{"formula": "Ta3NbS8 (tantalum niobium sulfide)", "case": "atomically thin sheet", "xc": "DFT (r2SCAN)", "calculated band gap [eV]": 0.00}
{"formula": "α-Ga4GeO8", "sg": "No. 12", "case": "+4.5% [010]/[001] shear strain", "xc": "DFT-PBEsol", "calculated band gap [eV]": 2.24}
{"formula": "TiWO5 (titanium tungsten oxide)", "sg": "No. 38", "case": "[001] axis strained uniaxially by +3%", "xc": "DFT-PBEsol", "calculated band gap [eV]": 0.00}
{"formula": "WMo3O12", "sg": "Pm", "case": "+2.4% biaxial strain in the (001) plane, other dimensions held", "xc": "DFT (LDA)", "calculated band gap [eV]": 1.60}
{"formula": "Rb2PbCdI6", "sg": "P4/mmm", "xc": "rVV10", "calculated band gap [eV]": 0.18}
{"formula": "V12AlSn3 intermetallic", "sg": "No. 47", "case": "(100) plane strained biaxially by +2.25%", "xc": "DFT (r2SCAN)", "calculated band gap [eV]": 0.00}
{"formula": "KLaTi2O6 (potassium lanthanum titanium oxide)", "sg": "No. 38", "xc": "LDA+U", "calculated band gap [eV]": 2.38}
{"formula": "Li4PCl", "sg": "No. 166", "xc": "GLLB-SC", "calculated band gap [eV]": 2.79}
{"formula": "ZnSe (zinc selenide)", "sg": "No. 186", "case": "with the lattice vectors of ZnS", "lab value": "unstrained ZnSe (wurtzite, P63mc): band gap = 2.8 eV", "xc": "HSE03", "calculated band gap [eV]": 3.09}
{"formula": "Zn2InAlO5 (zinc indium aluminum oxide)", "sg": "No. 194", "xc": "optB86b-vdW", "calculated band gap [eV]": 1.68}
{"formula": "Ga2SbBN4", "sg": "P-6m2", "case": "on the lattice of Ga2AlBN4", "xc": "RPBE", "calculated band gap [eV]": 0.00}
{"formula": "WMoS2Te2", "sg": "No. 156", "xc": "optB88-vdW", "calculated band gap [eV]": 0.00}
{"formula": "CoMo3 intermetallic", "sg": "No. 71", "case": "with the lattice vectors of WMo3", "xc": "DFT-PBE", "calculated band gap [eV]": 0.00}
{"formula": "hexagonal Na3Sb", "sg": "No. 194", "case": "(0001) plane strained biaxially by +1.5%", "lab value": "unstrained Na3Sb (α, P63/mmc): band gap = 1.1 eV", "xc": "DFT (r2SCAN)", "calculated band gap [eV]": 0.94}
{"formula": "AlBN2", "sg": "No. 38", "xc": "rVV10", "calculated band gap [eV]": 2.58}
{"formula": "Zr3Sn3N8", "sg": "Imm2", "xc": "DFT (LDA)", "calculated band gap [eV]": 0.84}
{"formula": "TiGeO4", "sg": "Pmmm", "case": "+2% uniaxial strain along [100]", "xc": "GW (G0W0@PBE)", "calculated band gap [eV]": 2.65}
{"formula": "ZrSe2", "sg": "Pa-3", "lab value": "ZrSe2 (1T, P-3m1): band gap = 1.2 eV", "xc": "hybrid DFT (HSE06)", "calculated band gap [eV]": 0.29}
{"formula": "Si3GeO8", "sg": "No. 148", "xc": "DFT (r2SCAN)", "calculated band gap [eV]": 3.56}
{"formula": "NaLiIn2Se4 (sodium lithium indium selenide)", "sg": "No. 20", "xc": "HSE06@PBE", "calculated band gap [eV]": 2.33}
{"formula": "Cs2AgInCl6 double perovskite", "xc": "optB88-vdW", "calculated band gap [eV]": 0.93}
{"formula": "Na2Be3S4", "sg": "P-6m2", "xc": "PBE+D3", "calculated band gap [eV]": 2.46}
{"formula": "Mg2CdZnO4 (magnesium cadmium zinc oxide)", "sg": "No. 156", "case": "P3m1-ordered, unlike-pair fraction 40%", "xc": "HSE06@PBE", "calculated band gap [eV]": 2.34}
{"formula": "Al2PN", "sg": "No. 115", "xc": "DFT-PBE", "calculated band gap [eV]": 0.00}
{"formula": "SrHfO3 (strontium hafnium oxide)", "sg": "No. 221", "case": "with the lattice vectors of SrTiO3", "lab value": "unstrained SrHfO3 (cubic perovskite, Pm-3m): band gap = 6.1 eV", "xc": "GW (G0W0@LDA)", "calculated band gap [eV]": 6.05}
{"formula": "TiSiC2", "sg": "P63mc", "xc": "DFT-PBEsol", "calculated band gap [eV]": 0.99}
{"formula": "Ba3ZrTi2O9 (barium zirconium titanium oxide)", "sg": "No. 25", "xc": "hybrid DFT (HSE06)", "calculated band gap [eV]": 3.65}
{"formula": "MgCdZn2O4", "sg": "Cm", "case": "+3% uniaxial strain along [010], other dimensions held", "xc": "DFT-PBEsol", "calculated band gap [eV]": 0.80}
{"formula": "ZrSiC2", "sg": "P3m1", "case": "+1.6% biaxial strain in the (0001) plane", "xc": "DFT (r2SCAN)", "calculated band gap [eV]": 1.21}
{"formula": "Ga5SbAs6", "sg": "Pmm2", "xc": "DFT-PBEsol", "calculated band gap [eV]": 0.00}
{"formula": "Ga6AsSb5", "sg": "No. 8", "case": "+0.75% [001]/[010] shear strain", "xc": "DFT (LDA)", "calculated band gap [eV]": 0.00}
{"formula": "HfTiSe4 (hafnium titanium selenide)", "sg": "No. 65", "case": "+4.5% axial strain along [100] at fixed cross-section", "xc": "DFT (r2SCAN)", "remark": "doubtful: the gap is so narrow that the bands may be crossed or inverted", "calculated band gap [eV]": 0.05}